We ran HSE06 on a neutral F vacancy in Na3PoF (space group Pm-3m) (40-atom cell) (remark: doubtful: the moment doesn't fit the electron count, so bands are partly filled on this k-mesh) and found that its calculated largest spacing between adjacent energy levels near the Fermi level is 0.940 eV, its calculated E_gap (HOMO-LUMO) is 0.000 eV, its net spin magnetic moment per cell is 0.750 μ_B and its highest spin magnetic moment among all atomic sites is 0.012 μ_B. When Cd_Ca in orthorhombic CaGe2O5 (1 of 4 replaced) is calculated with DD-r²SCANH, the calculated largest spacing between adjacent energy levels near the Fermi level is 5.963 eV and the calculated E_gap (HOMO-LUMO) is 5.963 eV. We ran HSE06 on Ga_Sn in ZnSnF6 (space group R-3, No. 148) (1 of 4 replaced) (remark: doubtful: the run may have ended in a false, metastable or unconverged electronic or spin state) and found that its calculated largest spacing between adjacent energy levels near the Fermi level is 5.690 eV and its calculated E_gap (HOMO-LUMO) is 0.000 eV. When Sc substituting for Ta in ZnTa2O6 (space group P42/mnm) (1 in 8) is calculated with HSE06, the calculated largest spacing between adjacent energy levels near the Fermi level is 4.122 eV, the calculated E_gap (HOMO-LUMO) is 0.000 eV, the net spin magnetic moment per cell is 1.998 μ_B and the highest spin magnetic moment among all atomic sites is 0.234 μ_B. When undoped ZnTa2O6 (Pbcn) is measured, the band gap is 4.36 eV. We ran PBEsol on LiTl2SbCl6 (space group C2/m, No. 12) and found that its calculated largest spacing between adjacent energy levels near the Fermi level is 2.913 eV and its calculated E_gap (HOMO-LUMO) is 2.913 eV. When Pt substituting for Ag in AgCN4H4 (space group P-1) (1 in 4) is calculated with DD-r²SCANH (remark: doubtful), the calculated largest spacing between adjacent energy levels near the Fermi level is 3.027 eV. We ran HSEsol on neutral Vac_S in AgIn3As2S2 (space group P-4m2, No. 115) (calculated in a cell of 32 atoms) and found that its calculated largest spacing between adjacent energy levels near the Fermi level is 0.597 eV and its calculated E_gap (HOMO-LUMO) is 0.597 eV. When As substituting for Bi in Hf2Ni2GaBi (space group Fdd2) (1 in 4) is calculated with r²SCAN, the calculated largest spacing between adjacent energy levels near the Fermi level is 0.514 eV and the calculated E_gap (HOMO-LUMO) is 0.514 eV. When AuCl (space group I4_1/amd, No. 141) is calculated with HLE16, the calculated largest spacing between adjacent energy levels near the Fermi level is 2.848 eV and the calculated E_gap (HOMO-LUMO) is 2.848 eV. We ran r²SCAN0 on a neutral F vacancy (12-fold site) in Ba2CuF6 (space group Cmce) (36-atom cell) (remark: doubtful) and found that its calculated largest spacing between adjacent energy levels near the Fermi level is 3.009 eV. We ran SOGGA11 on P_O in rhombohedral LaGaO3 (space group R-3c, No. 167) (with 4.17% phosphorus) and found that its calculated largest spacing between adjacent energy levels near the Fermi level is 2.163 eV. In the lab, undoped LaGaO3 (orthorhombic perovskite, Pnma) shows a band gap of 4.4 eV. When an ultrathin sheet of Sn2NiF6 is calculated with LDA+U, the calculated largest spacing between adjacent energy levels near the Fermi level is 3.070 eV and the calculated E_gap (HOMO-LUMO) is 3.070 eV. When RuAl2 (space group I4/mmm, No. 139) is calculated with HISS, the calculated largest spacing between adjacent energy levels near the Fermi level is 0.731 eV and the calculated E_gap (HOMO-LUMO) is 0.731 eV. Experiment gives RuAl2 (Fddd) a band gap of 0.3 eV (polycrystal, 95% dense, Arrhenius fit of resistivity above 500 K). We ran HISS on F substituting for Cl (site 3 of 3) in ReCl3 (space group R-3m) (1 in 18) (remark: doubtful: a missing or small moment may come from starting with too little spin, or none) and found that its calculated largest spacing between adjacent energy levels near the Fermi level is 1.577 eV and its calculated E_gap (HOMO-LUMO) is 1.577 eV. We ran HSE06 on Zn_Au in K2AuBi (space group Cmcm, No. 63) (with 12.5% zinc) and found that its calculated largest spacing between adjacent energy levels near the Fermi level is 1.064 eV and its calculated E_gap (HOMO-LUMO) is 0.000 eV. When a neutral Li vacancy in RbLiBr2 (space group Immm) (40-atom cell) is calculated with r²SCAN, the calculated largest spacing between adjacent energy levels near the Fermi level is 4.244 eV and the calculated E_gap (HOMO-LUMO) is 0.696 eV. We ran PBEsol on neutral Xe_i in MgCdSeTe (space group Cc, No. 9) (calculated in a cell of 32 atoms) and found that its calculated largest spacing between adjacent energy levels near the Fermi level is 0.963 eV and its calculated E_gap (HOMO-LUMO) is 0.963 eV. When Sr2OTe (space group P4/nmm, No. 129) is calculated with HSE06, the calculated largest spacing between adjacent energy levels near the Fermi level is 2.839 eV and the calculated E_gap (HOMO-LUMO) is 2.839 eV. When neutral Vac_In (site 4 of 6) in In6GaSb7 (space group P1, No. 1) (calculated in a cell of 28 atoms) is calculated with TASK, the calculated largest spacing between adjacent energy levels near the Fermi level is 0.347 eV and the calculated E_gap (HOMO-LUMO) is 0.000 eV. When Cr_Ag in AgNCO (space group P2_1/m, No. 11) (1 of 8 replaced) is calculated with HSE06, the calculated largest spacing between adjacent energy levels near the Fermi level is 2.301 eV, the calculated E_gap (HOMO-LUMO) is 2.301 eV, the net spin magnetic moment per cell is 5 μ_B and the highest spin magnetic moment among all atomic sites is 4.192 μ_B. When rhombohedral LaAlO3 is calculated with HISS, the calculated largest spacing between adjacent energy levels near the Fermi level is 6.306 eV and the calculated E_gap (HOMO-LUMO) is 6.306 eV. In the lab, it shows a band gap of 5.6 eV (single crystal, optical measurement). When In_Sn in Na2ZnSn2S6 (space group Fdd2, No. 43) (1 of 8 replaced) is calculated with CAM-B3LYP (remark: doubtful), the calculated largest spacing between adjacent energy levels near the Fermi level is 3.795 eV. In experiments on undoped Na2ZnSn2S6 (orthorhombic, Fdd2), the band gap is 2.71 eV. When Zn_Li in LiVN2 (space group I-42d, No. 122) (1 of 8 replaced) is calculated with PBEsol, the calculated largest spacing between adjacent energy levels near the Fermi level is 1.303 eV and the calculated E_gap (HOMO-LUMO) is 0.000 eV. We ran HSE06 on a neutral Cd vacancy in CdZn2STe2 (space group P3m1) (24-atom cell) and found that its calculated largest spacing between adjacent energy levels near the Fermi level is 2.123 eV and its calculated E_gap (HOMO-LUMO) is 0.000 eV.